Simulation summary

With DFT-r2SCAN, we obtain for ThUC2 (R-3m, #166) a crystallographic density Dx of 12.15 g cm⁻³, an energy above the convex hull of competing phases of -17 meV per atom, an atomisation energy per atom of 7.02 eV atom⁻¹ and a density of states at the Fermi energy of 0.46 per eV per atom.
With DFT-r2SCAN, we obtain for langasite-type barium niobium gallium silicate a largest eigenvalue of κ_lat (r2SCAN, phonon BTE, T = 300 K) of 3.54 W m⁻¹ K⁻¹.
Calculations on Nb4Co4Si7 (I4/mmm, #139) with DFT-r2SCAN yield a magnetization M of 0.00 μB/atom.
With AMSET without the carriers' screening of phonons (r2SCAN's bands fitted to HSE06's, with spin-orbit coupling), we obtain for Mg4CdSe5 (P3m1) an AMSET electron drift mobility at T = 600 K of 37 cm² V⁻¹ s⁻¹, a peak n-type thermoelectric power factor S²σ at 600 K from AMSET of 1.8 μW/(cm K²), a Seebeck coefficient calculated with AMSET at 600 K and an electron concentration of 10¹⁹ cm⁻³ of -196 uV/K, a peak n-type ZT at 600 K with an assumed lattice thermal conductivity of 0.10, an AMSET-calculated n-type mobility at 600 K along the axis with the second-highest mobility of 53 cm² V⁻¹ s⁻¹ and a Fröhlich scattering rate for electrons in the pristine material at 600 K of 150.4 per ps.
With r2SCAN+rVV10, we obtain for the (301) surface plane of Bi2SeS2 (Pnma, #62) a surface energy γ of 0.33 J/m^2.
With optB86b-vdW, we obtain for Hf2NbTe2 (I4/mmm, #139) a formation energy from the elements of -0.58 eV atom⁻¹.
Calculations on Ca3FeRhO6 (R-3c, #167) with DFT-HSE06 yield a computed smallest valence-to-conduction band separation at the same k-point of 2.81 eV.
Experimentally, GaPO4 (P3121) has a band gap of 7.1 eV. With DFT-HSE06, we obtain for GaPO4 (gallium(III) phosphate) (C2221, #20) a computed band gap of 6.59 eV.
Calculations on Dy5AuTl4 (P4/mmm) with DFT-PBEsol yield a volume per atom of 25.1 Å³ per atom.
Calculations on FeTi2O5 (Cmcm) with r2SCAN+U with the gap of HSE06, with independent particles yield an optical constant k of the film at 193 nm of 1.12 and an optical constant n of the film at a wavelength of 193 nm of 2.18.
Calculations on Pr4Mg5Ge6 (Cmc21, #36) with DFT-r2SCAN (remark: without scattering by electrons; metallic, and in good metals electrons carry most of the heat; the lattice part leaves out scattering by electrons, so may be too high) yield a r2SCAN-BTE κl ∥ a at 300 K of 3.65 W m⁻¹ K⁻¹, a κL along b at 300 K (r2SCAN, phonon BTE) of 2.19 W m⁻¹ K⁻¹, a c-axis lattice thermal conductivity at 300 K from the Boltzmann transport equation with r2SCAN of 2.17 W m⁻¹ K⁻¹, a Tr(κL)/3 of the isotopically pure material at 300 K (BTE, r2SCAN functional) of 2.71 W m⁻¹ K⁻¹ and a largest eigenvalue of κ_lat (r2SCAN, phonon BTE, T = 300 K) of 3.65 W m⁻¹ K⁻¹.
With r2SCAN+rVV10, we obtain for Ga4GeSb2Te (I-42m, #121) a maximum M2 (longitudinal acoustic mode) of 123.20 10⁻¹⁵ s³/kg, a maximum Brillouin figure of merit n⁷p²/(ρv) of 5152.2 10⁻⁹ m² s/kg, a pressure derivative of the average refractive index (dn/dP) of -50.73 10⁻³ per GPa and a maximum stress-optic coefficient of 20.2 per TPa.
With DFT-r2SCAN, we obtain for SrAg2Si2 (I4/mmm, #139) a rigidity modulus of 47 GPa and an elastic modulus of 117 GPa.
With DFT-PBEsol, we obtain for Sc4Se3S (Cmmm, #65) a magnetization M of 0.00 μB/atom.
Calculations on quadruple perovskite SrCu3Ru4O12 (u: 12.0, double counting: fixed, kelvin: 600) with r2SCAN+DMFT at 600 K with U = 12 eV and a fixed double counting yield a magnetic-ion contribution to the states at the poorer edge of the DMFT gap (0 if there is no gap or a wide band sets it) of 0.00 %.
With AMSET (on r2SCAN's bands), we obtain for CuAlS2 (copper aluminium disulphide) (R-3m, #166) a photodiode electron mobility μn of 227.2 cm² V⁻¹ s⁻¹ and a hole drift mobility in the photodiode of 62.6 cm² V⁻¹ s⁻¹.